Computed values

crystal  symmetry  case  observed  method  remark  result
Fe2CoPt3  Cmmm  (010) surface, 17.0 Å film  -  DFT-PBEsol  -  N(E) within ~0.2 eV of EF 0.909 states/eV per atom; spin polarization near the Fermi level -52.72 %; max. atomic spin moment ms 3.140 μB
tetragonal scheelite bismuth vanadium tetraoxide  I41/a  Y_V center, doped with 25% yttrium  -  DFT-HSE06  doubtful: two programs disagree under PBEsol  c 11.87 Å
CdZn2Se3  P31m  (10-10) surface, 6.1 Å film  -  DFT-HSE06  -  computed Eg^dir 2.863 eV
TiCo2Al3  P4/mmm  Pb_Al center (8-fold site), 1 out of 12  -  vdW-DF3-opt2  -  N(E) within ~0.4 eV of EF 0.679 states/eV per atom
Sr4Ga2SiGeN2  Pm  -  -  DFT-PBEsol  -  vt (polycrystal) 2.759 km s⁻¹; elastic-constant Debye temperature TD 321.8 K
HfTiNi2Si2(11-20)  R3m  7.9 Å thick film  -  DFT-HSE06  -  ionization potential 4.14 eV
orthorhombic plumbous oxide  -  Hf_Pb center, 1 out of 16  undoped PbO (Pbcm): band gap = 2.7 eV (at an unstated temperature)  sX-LDA  -  computed widest band gap in the vicinity of the Fermi level 1.889 eV; computed E_LUMO − E_HOMO 0.518 eV
Ag2Al  C2/m  -  -  DFT-r2SCAN  -  shortest nearest-neighbor distance 2.786 Å
Li2ZnSi(0001)  P63/mmc  4.1 Å thick film  -  DFT-HSE06  -  computed bandgap energy 0.43 eV
gadolinium orthoniobate(010)  P2/c  10.9 Å thick film  -  DFT-r2SCAN  -  ionization potential 7.24 eV
KAgReBr3Cl3  P1  -  -  MACE-MPA-0 (machine-learned potential)  doubtful: it relaxed to a cell whose proportions differ from the given one's by over 8%  bulk elastic modulus 10 GPa
dizirconium silicide(10-10)  P-62m  19.0 Å thick film  -  DFT-PBEsol  -  surface formation energy 2.13 J/m²
Ba3Y2MoO9  P-3m1  Y_Ba (q = 0) center (site 1 of 2), 30-atom host supercell  -  vdW-DF-cx  doubtful  total spin moment ms of the cell 0.001 μB; max. atomic spin moment ms 0.001 μB
U2S3OCl4  R3m  -  -  rVV10  -  directionally averaged hole effective mass (harmonic mean) 3.031 mₑ; highest Γ-point phonon frequency of the simulation cell 884.7 cm^-1
CaYO2Cl  C2/m  -  -  TM  doubtful  directionally averaged hole effective mass (harmonic mean) 1.748 mₑ
SrZnSn2  P21/m  -  -  DFT-PBEsol  -  N(E) within ~0.4 eV of EF 0.252 states/eV per atom
LiNaPb2Cl6  R3  -  -  LAK  -  computed bandgap energy 4.44 eV
Ta9Pd25Si2  Cm  small pair separation  -  DFT-r2SCAN  -  d_min(Si–Si) 3.233 Å
CdHgTe2  P3m1  -  -  r²SCAN+D3(BJ)  -  computed widest band gap in the vicinity of the Fermi level 0.241 eV; computed E_LUMO − E_HOMO 0.241 eV
CdHgZn2Se4  P1  Ga substituting for Zn (site 2 of 2), 1 in 8  -  DFT-r2SCAN  -  ΔE_sub 1.18 eV
ZrPd3(100)  I4/mmm  5.9 Å thick film  -  DFT-PBEsol  -  surface formation energy 2.20 J/m²
Sr5CaZn6  Cmmm  -  -  DFT-HSE06  -  N(E) within ~0.4 eV of EF 0.614 states/eV per atom
nickel monogermanide  P4/nmm  -  NiGe (Pnma): volume = 13.40 Å³/atom (diffraction)  PET-OMat-S (machine-learned potential)  -  average volume per atom 13.3 A^3/atom
Mg2CrCo3S8  R-3m  neutral Mg vacancy, 28-atom cell  -  DFT-PBEsol  not the ground state  total spin moment ms of the cell 4 μB; max. atomic spin moment ms 2.647 μB
KLi2SbSe4(100)  I-42m  10.5 Å thick film  -  DFT-HSE06  -  surface formation energy 0.21 J/m²
Fe4Pt3Pd2  C2/m  -  -  DFT-PBEsol  -  formation energy from the elements -0.13 eV/atom
V4Mo  R-3m  -  -  HSE12s  -  N(E) within ~0.2 eV of EF 1.186 states/eV per atom
Ti8Ta4CoNi3  I4/mmm  -  -  DFT-r2SCAN  -  average volume per atom 15.4 A^3/atom
scandium(III) iodide  R-3  -  formation enthalpy = -552 kJ/mol, or -1.43 eV/atom (FeCl3 type, 298 K)  r²SCAN+D3(BJ)  -  formation energy from the elements -1.73 eV/atom
SnS  I4/m  (100) surface, 11.1 Å film  SnS (orthorhombic (GeS-type, Pnma)): electron affinity = 3.78 eV ((100) face, photoemission plus optical absorption)  DFT-r2SCAN  -  CBM depth below vacuum 3.83 eV
WSnS2Se2  -  Te_Se center (2-fold site) in a sheet, doped with 8.33% tellurium  -  DFT-HSE06  doubtful  work function φ 5.92 eV
Lu2GeSiO7  Cm  Cu_i (q = 0) center, 33-atom host supercell, chemical potentials taken from the elemental phases  -  BLYP+D3  doubtful: it includes the strain energy of another functional's geometry  formation enthalpy 3.99 eV